Computed values

Task: estimate the DFT (PBEsol) result for GaIn3P2As2 (No. 38) (under an applied pressure of 2 GPa).
Answer: average volume per atom 24.6 A^3/atom

Q: What does DFT (PBE) give for the niobium oxide Nb2O5 (No. 139) (under an applied pressure of 5 GPa)?
A: The average volume per atom is 18.4 A^3/atom.
As measured, Nb2O5 (C2/c) at ambient pressure has a volume of 11.91 Å³/atom (diffraction).

Task: estimate the GFN1-xTB (tight binding) result for C (Fd-3m) (-1% biaxial strain in the (001) plane).
Answer: average volume per atom 5.5 A^3/atom
As measured, unstrained C (Fd-3m) has a volume of 5.67 Å³/atom (diffraction).

Task: estimate the optB88-vdW result for alpha-PbO2-type SnO2 (Pbcn).
Answer: average volume per atom 12.6 A^3/atom
Experimentally, SnO2 (P42/mnm) has a volume of 11.92 Å³/atom (diffraction).

Task: estimate the rev-vdW-DF2 result for MoSeTe (No. 164).
Answer: average volume per atom 22.9 A^3/atom

Task: estimate the DFT (PBE) result for CdHgO2 (P4/mmm) (+3% biaxial strain in the (001) plane).
Answer: average volume per atom 14.7 A^3/atom
In experiments on unstrained CdHgO2 (C2/m), the volume is 15.04 Å³/atom (diffraction).

Task: estimate the rev-vdW-DF2 result for Al2B2N3P (P-6m2).
Answer: average volume per atom 15.3 A^3/atom

Task: estimate the DFT (PBEsol) result for the lanthanum yttrium gallium oxide LaYGa2O6 (No. 123) (under an applied pressure of 6 GPa).
Answer: average volume per atom 10.9 A^3/atom

Task: estimate the PBE+D3(BJ) result for trigonal Te (No. 152) (biaxial ε∥ = +1.2%, (0001) plane).
Answer: average volume per atom 32.5 A^3/atom
In experiments on unstrained Te (P3121), the volume is 33.99 Å³/atom (diffraction).

Task: estimate the DFT (PBEsol) result for Ti2TaNbAl12 intermetallic (No. 47) (+1% [100] uniaxial strain).
Answer: average volume per atom 15.7 A^3/atom

Q: What does DFT (PBEsol) give for Ge2STe (No. 8) (-1.5% [010] uniaxial strain)?
A: The average volume per atom is 22.7 A^3/atom.

Task: estimate the DFT (r2SCAN) result for the scandium lutetium fluoride ScLuF6 (No. 10).
Answer: average volume per atom 12.9 A^3/atom